Calculated properties

RuPr3Cl3 (Pnma) by r2SCAN+rVV10 -> cell volume per atom 25.4 Å³ per atom; vs measured: volume 25.76 Å³/atom (293 K, diffraction)
AuRbI2Cl2 (P21/c) by r2SCAN+rVV10 -> cell volume per atom 38.5 Å³ per atom
CsBr2F11 (I4/mcm) by r2SCAN -> cell volume per atom 21.5 Å³ per atom
SrNaI2Br (P21/m) by r2SCAN+rVV10 -> cell volume per atom 38.9 Å³ per atom
Ti3PdSr4O12 (P-1) by r2SCAN -> cell volume per atom 11.9 Å³ per atom
Au6SrGe3 (R3) by r2SCAN -> cell volume per atom 21.5 Å³ per atom
CaBiCuS3 (P21/m) by r2SCAN -> cell volume per atom 22.3 Å³ per atom
K3TmP2O8 (P21/m) by r2SCAN -> cell volume per atom 13.6 Å³ per atom
Rh2Ni5Cr2 (C2/m) by r2SCAN -> cell volume per atom 11.8 Å³ per atom
Pd7LaP2 (I4/mmm) by r2SCAN -> cell volume per atom 16.6 Å³ per atom
N2H8CrCl6 (Fm-3m) by r2SCAN+U+rVV10 -> cell volume per atom 13.3 Å³ per atom
In2Au2La (I4/mmm) by r2SCAN -> cell volume per atom 24.0 Å³ per atom
Na2TiO6H6 (R-3) by r2SCAN+rVV10 -> cell volume per atom 8.8 Å³ per atom
ZnLiNaH4 (Cmcm) by r2SCAN -> cell volume per atom 11.4 Å³ per atom
Mg5BaSb4 (P-3m1) by r2SCAN+rVV10 -> cell volume per atom 29.0 Å³ per atom
YCeNa2Se4 (P2/m) by r2SCAN+rVV10 -> cell volume per atom 26.3 Å³ per atom
BiRuSbO6 (P-31c) by r2SCAN -> cell volume per atom 13.2 Å³ per atom
AlMg6Y (Amm2) by r2SCAN -> cell volume per atom 23.0 Å³ per atom
SnMnCs2Te4 (Fddd) by r2SCAN+rVV10 -> cell volume per atom 41.0 Å³ per atom; vs measured: volume 41.67 Å³/atom (diffraction)
YMg5Cu2 (Immm) by r2SCAN -> cell volume per atom 20.5 Å³ per atom
Pd6Cu3In (P21/m) by r2SCAN -> cell volume per atom 14.4 Å³ per atom
Co2NiAlC (P4/mmm) by r2SCAN -> cell volume per atom 10.3 Å³ per atom
PtRbCsH2 (R3m) by r2SCAN+rVV10 -> cell volume per atom 29.3 Å³ per atom
RuScAs (P-62m) by r2SCAN -> cell volume per atom 16.1 Å³ per atom